crystal & symmetry & theory & calculated energy band gap [eV] & experiment \\
\hline
MgTe & F$\bar{4}$3m & PBE & 2.47 & band gap 3.5 eV (quoted in the Experimental column of Table 1) \\